1. Al3CuAgNi3 in Pmm2: r2SCAN meta-GGA heat of formation -0.24 eV per atom
2. AlAg2NaCl6 in R3: AM05 hole effective mass (harmonic mean over directions) 2.715 m_e
3. CuY3Se6 in P-1: r2SCAN meta-GGA heat of formation -1.58 eV per atom
4. ordered GaOCl0.5Br0.5 in Pmm2: SCAN+rVV10 conduction-band effective mass 0.32 m_e
5. CoW8 in I4/mmm: r2SCAN meta-GGA ρ_calc 18.16 g cm⁻³, mean distance to the closest neighbouring atom 2.706 Å, cell parameter a 9.414 Å, c-axis length 3.158 Å, average distance from the W site to its 14 nearest neighbors 2.906 Å
6. Cd2SrK2Te4 in C2/m, under biaxial strain of -2.4% in the (010) plane: r2SCAN meta-GGA (remark: doubtful) hole effective mass (harmonic mean over directions) 0.642 m_e
7. Co8Fe4SnSi3 in Pm-3m: SevenNet-0 (machine-learned potential) average volume per atom 11.7 Å³/atom
8. ZnCr in P4/nmm, in the CrAl lattice: DFT (PBEsol) electronic density of states near the Fermi level (within about 0.2 eV) 0.751 states/eV per atom, avg. Fermi velocity v_F 2.527 10⁵ m/s
9. Pt3Mn4 in R3: r2SCAN meta-GGA (remark: not the ground state) average volume per atom 15.2 Å³/atom
10. ZnBaSb2 in P4/nmm, under biaxial strain of +0.8% in the (001) plane: MS-B86bl calculated band gap 0.00 eV
11. SnFe3Se2 in P6_3/mmc, in the Fe3SnTe2 lattice: PBEsol+DMFT largest local d moment surviving at long times in the paramagnet 2.625 μB, largest equal-time local magnetic moment of any d shell 2.814 μB
12. AuCaAs in P4/nmm: mBEEF average volume per atom 21.9 Å³/atom
13. Zn2Rh3Y3Mg in Amm2: PET-MAD-S 1.6 (machine-learned potential) Hill shear modulus 32.87 GPa, polycrystalline Young's modulus (Hill) 88.15 GPa, ν (Hill average) 0.341, v_L (polycrystal) 4.417 km/s, aggregate shear-wave velocity V_S 2.170 km/s, Debye temperature derived from elastic moduli 270.4 K
14. CoWSb2 in P63/mmc: DFT-LDA heat of formation 0.17 eV per atom
15. BeZnSe2 in Pmc21: DFT (PBEsol) conduction-band effective mass 0.17 m_e
16. CuCo4Mo in I422: EAM (force field) average volume per atom 13.4 Å³/atom
17. SbBSe in R-3m: rev-vdW-DF2 (remark: doubtful: it includes the strain energy of another functional's geometry) heat of formation 0.54 eV per atom
18. gamma-TeO2 in P2_12_12_1, uniaxially strained by +1% along [001]: DFT (PBEsol) average volume per atom 15.0 Å³/atom [expt.: unstrained TeO2 (P212121): volume 15.23 Å³/atom (diffraction)]
19. palmierite-type Nb2Ba3O8: r2SCAN meta-GGA average volume per atom 17.4 Å³/atom [expt.: volume 17.29 Å³/atom (diffraction)]
20. Co8W3Ti in P-4m2: HSE12 calculated band gap 0.00 eV
21. ZrTe2 in P6_3/mmc: DFT-LDA (remark: doubtful: it includes the strain energy of another functional's geometry) energy relative to the R-3m phase 91.14 meV/atom
22. PuGe3 in Pm-3m: PBEsol+SOC (remark: not the ground state) electronic density of states near the Fermi level (within about 0.2 eV) 1.326 states/eV per atom, largest atomic spin magnetic moment 4.062 μB, max. abs. orbital moment on a single atom 1.952 μB
23. IrHfLiSi in F-43m: DFT (PBEsol) lowest optical phonon frequency at Γ (imaginary shown as negative) 176.5 cm^-1, average ε_∞ 15.59, n_avg (long-wavelength limit, mean over directions) 3.948, double refraction (n_e − n_o) 0.000
24. FeIr2 in C2/m, spins up-up-down: TM largest atomic spin magnetic moment 2.426 μB, energy relative to the FM-initialized state -24.46 meV per Fe atom
25. VTiHf2O8 in Pmmn: PBEsol+DMFT calculated band gap 0.42 eV
26. ZrLi4S4 in I-42m: DFT (PBEsol) strong-absorption edge at α = 10 × 10⁴ cm⁻¹ 3.486 eV, optical reflectivity at a wavelength of 589 nm 17.19 %, index of refraction n for 589 nm light 2.416, optical constant k at λ = 589 nm 0.000, index of refraction n for 193 nm light 1.705, optical constant k at λ = 193 nm 1.104
27. Ir3Fe3Pt in Cmcm: MACE-MPA-0 (machine-learned potential) Hill shear modulus 112.8 GPa, polycrystalline Young's modulus (Hill) 289.9 GPa, ν (Hill average) 0.285, v_L (polycrystal) 4.821 km/s, aggregate shear-wave velocity V_S 2.645 km/s, Debye temperature derived from elastic moduli 365.9 K
28. CuFe2Nb3 in P4/mmm, in the Hf3Fe2Cu lattice: r2SCAN meta-GGA net spin moment 0.47 μB/atom
29. V6GaIr in Pm-3: MACE-MPA-0 (machine-learned potential) heat of formation -0.35 eV per atom
30. Ni2Li in Pnma, in the MgNi2 lattice: HSE06 hybrid DFT net spin moment 0.46 μB/atom
31. ordered TiMnIrGa0.5Al0.5 in P-4m2, in the Ti2Mn2Co2GaAl lattice: DFT (PBEsol) calculated band gap 0.00 eV
32. BiAu4In2Sb in Amm2, uniaxially strained by -0.8% along [010]: vdW-DF electronic density of states near the Fermi level (within about 0.4 eV) 0.383 states/eV per atom